{"formula": "marcasite-type CrSb2", "xc": "revPBE+D3", "remark": "D3 may have made this false; in its own antiferromagnetic order", "magnetic moment [μ_B/atom]": 0.00, "lab value": "CrSb2 (I4/mcm): saturation moment per atom 0.4 μB (saturation moment)"}
{"formula": "hexagonal Co3V", "sg": "P63/mmc, hexagonal", "xc": "AM05", "magnetic moment [μ_B/atom]": 0.00}
{"formula": "CeAl2", "sg": "Fd-3m", "xc": "PBE0", "magnetic moment [μ_B/atom]": 0.45}
{"formula": "rutile RuO2", "xc": "r²SCAN0", "remark": "in its own antiferromagnetic order", "magnetic moment [μ_B/atom]": 0.00}
{"formula": "hexagonal MnLuO3", "sg": "P63cm, hexagonal", "xc": "revPBE", "magnetic moment [μ_B/atom]": 0.27}
{"formula": "orthorhombic CuGeO3", "xc": "r²SCAN+D3", "remark": "in its own antiferromagnetic order", "magnetic moment [μ_B/atom]": 0.00}
{"formula": "cubic YbB6", "sg": "Pm-3m, cubic", "xc": "vdW-DF3-opt2", "magnetic moment [μ_B/atom]": 0.00}
{"formula": "A15 V3Ga", "sg": "Pm-3n", "xc": "BEEF-vdW", "magnetic moment [μ_B/atom]": 0.23}
{"formula": "C40 TaSi2", "xc": "LAK", "magnetic moment [μ_B/atom]": 0.00}
{"formula": "pyrite-type MnTe2", "sg": "Pa-3, cubic", "xc": "DFT-r2SCAN", "remark": "in its own antiferromagnetic order", "magnetic moment [μ_B/atom]": 0.00}
{"formula": "tetragonal Ag2Gd", "sg": "I4/mmm, tetragonal", "xc": "rVV10", "remark": "in its own antiferromagnetic order", "magnetic moment [μ_B/atom]": 0.00}
{"formula": "monoclinic CuBa2TeO6", "sg": "C2/m, monoclinic", "xc": "r²SCAN+U", "remark": "in its own antiferromagnetic order", "magnetic moment [μ_B/atom]": 0.00}